Task: estimate the PBEsol result for AgCuIn₂Bi₄ (space group No. 156).
Answer: computed energy gap 0.00 eV

Task: estimate the HSE06 result for FePd₇ (space group No. 225) (+0.75% (110) biaxial strain).
Answer: computed energy gap 0.00 eV

Q: What does HSE06 give for KTaN₂ (space group No. 227)?
A: The computed energy gap is 2.37 eV.
In experiments on KTaN2 (Pbca), the band gap is 2.5 eV (powder, diffuse reflectance).

Q: What does B1WC give for GaAl7As8 (space group Pmm2)?
A: The computed energy gap is 2.13 eV.

Q: What does AM05 give for RuRh₂Al₃ (space group No. 123)?
A: The computed energy gap is 0.00 eV.

Task: estimate the HSE06 result for TiPtS₃Se (space group No. 6).
Answer: computed energy gap 1.17 eV

Q: What does HSEsol give for Sb₃Te₄ (space group No. 176) (in the unit cell of Sb₃Se₄)?
A: The computed energy gap is 0.00 eV.

Task: estimate the HSE03 result for C₆H₆TlIO₂ (space group No. 2) (in the unit cell of C₆H₆AlIO₂).
Answer: computed energy gap 3.58 eV

Q: What does TPSS give for Sr₂MoO₅ (space group No. 107)?
A: The computed energy gap is 3.45 eV.

Task: estimate the PBEsol+D3(BJ) result for SnZn₅Te₆ (space group No. 156).
Answer: computed energy gap 0.30 eV

Task: estimate the LDA result for C₁₀H₁₀Br₄N₂Zn (space group No. 14) (in the unit cell of C₁₀H₁₀Cl₄N₂Zn).
Answer: computed energy gap 1.68 eV

Task: estimate the HSE06 result for ZrFe₂Sn (space group No. 225).
Answer: computed energy gap 1.71 eV

Task: estimate the r²SCAN result for Cd₂SnGeAs₄ (space group No. 5).
Answer: computed energy gap 0.00 eV

Q: What does r2SCANh give for MgPb₃S₄ (space group No. 166)?
A: The computed energy gap is 0.98 eV.

Q: What does r²SCAN give for Fe9Ge (space group C2/m) (spins ferromagnetic)?
A: The computed energy gap is 0.00 eV.

Q: What does LDA give for KRhSe2 (space group R-3m)?
A: The computed energy gap is 0.63 eV.